compound & symmetry & case & expt. & method & remark & calculated minimum vertical band gap [eV] \\
\hline
WMoSe$_{2}$Te$_{2}$ & P3m1 & uniaxial strain ε = +0.75% along [11$\bar{2}$0] & - & HSE06 & - & 1.562 \\
Y2GeSiO7 & Cm & +2% uniaxial strain along [001], other dimensions held & - & HSE06@PBE & - & 6.274 \\
alpha-cristobalite gallium phosphate & - & - & GaPO4 (P3121): band gap 7.1 eV & HSE06@PBE & - & 6.304 \\
InGaO$_{3}$ & Cm & under biaxial strain of +3.6% in the (001) plane & unstrained InGaO3 (β-Ga2O3 type, C2/m): band gap 3.3 eV (approximate) & PBE0@PBE & - & 3.286 \\
beta-indium monoselenide & - & - & band gap 1.34 eV (as the energy of the lowest free exciton, at 17 K, by optical absorption, on a single crystal) & GW (G₀W₀@PBEsol) & - & 0.960 \\
ordered Sc$_{0.5}$Al$_{0.5}$N & P4/mmm & under biaxial strain of +1.2% in the (100) plane & - & PBE & - & 0.672 \\
Ta$_{3}$VO$_{10}$ & Pm & - & - & r²SCANh & - & 2.781 \\
KBaTiNbO$_{6}$ & F$\bar{4}$3m & - & - & HSE06 & - & 2.931 \\
Lu2Ge2O5 & P-3m1 & - & - & PBEsol0 & - & 2.274 \\
ordered Mo$_{0.5}$W$_{0.5}$S$_{2}$ & P$\bar{6}$m2 & under biaxial strain of +1% in the (0001) plane & unstrained Mo0.5W0.5S2 (alloy, P63/mmc): smallest direct gap 1.92 eV (80 K, reflectance) & PBE0@PBE & - & 2.794 \\
Ba$_{2}$ScTaO$_{6}$ & P4/mmm & - & Ba2ScTaO6 (Fm-3m): band gap 4.66 eV (powder, diffuse reflectance) & HSEsol & - & 2.458 \\
ε-FeSi & P213 & - & smallest direct gap 0.07 eV (cubic FeSi (B20), single crystal, 7 K, spectroscopic ellipsometry) & GW (G₀W₀@PBE) & doubtful: the step to a band edge, which was taken from another method's bands, may not hold here & 0.179 \\
SnGeSeTe & Pmc2$_{1}$ & under biaxial strain of +1% in the (100) plane & - & HSE03 & - & 0.977 \\
CdI2 & - & sheet & - & PBE0@PBE & - & 4.312 \\
wurtzite CdSe & P63mc & - & band gap 1.7 eV (hexagonal) & AM05 & - & 0.615 \\
Ga5AlP3As3 & Pm & +2.4% biaxial strain in the (010) plane & - & GLLB-SC & - & 1.166 \\
ordered W$_{0.5}$Mo$_{0.5}$O$_{3}$ & P2$_{1}$/m & under biaxial strain of +2% in the (001) plane & - & HSE06@PBE & - & 1.747 \\
SbSeI & Pnma & +1.2% biaxial strain in the (100) plane & - & PBE+D3(BJ) & - & 1.328 \\
K5RbCl6 & C2/m & (100) biaxial strain, ε = +0.75% & - & PBE+D3 & - & 4.907 \\
Pb2Zn2SeSTe2 & P3m1 & - & - & HSE06 & - & 1.872 \\
fluorite calcium fluoride & - & uniaxial strain ε = +1% along [001] & unstrained CaF2 (Fm-3m): smallest direct gap 12.1 eV (far-UV reflectance) & GW (G₀W₀@PBE) & - & 10.64 \\
BaS & P63/mmc & +0.8% uniaxial strain along [1-100] & unstrained BaS (NaCl structure, Fm-3m): smallest direct gap 3.94 eV (2 K, at X) & GW (G₀W₀@PBEsol) & - & 3.704 \\
HfSnO$_{4}$ & R$\bar{3}$m & - & - & MS2 & - & 3.129 \\
Be3ZnO4 & Amm2 & +1.2% shear strain between [001] and [010] & - & RPBE & - & 3.729 \\
TiGeO$_{4}$ & Cmmm & - & - & GW (G₀W₀@PBE) & - & 2.736 \\
Sc$_{2}$In$_{2}$AlN$_{5}$ & Imm2 & - & - & PBE & - & 1.554 \\
Sb2SSeTe & R3m & - & - & GW (G₀W₀@PBE) & - & 0.633 \\
CdHgS2 & P3m1 & - & - & PBEsol & - & 0.164 \\
GaS & - & sheet, -1.6% uniaxial strain along a shortest lattice vector & - & HSE06@PBE & - & 3.847 \\
ordered Mg$_{0.6}$Zn$_{0.4}$O & R$\bar{3}$m & - & - & HSEsol & - & 4.643 \\
rocksalt cesium chloride & Fm$\bar{3}$m & under 6 GPa pressure & CsCl (Pm-3m) at ambient pressure: band gap 8.2 eV & PBE0@PBE & - & 6.920 \\
3R-tungsten disulfide & R3m & -4.5% biaxial strain in (0001), no Poisson relaxation & unstrained WS2 (3R, R3m): smallest direct gap 2.06 eV (77 K, A exciton transition energy, exciton binding not added) & LDA & - & 1.954 \\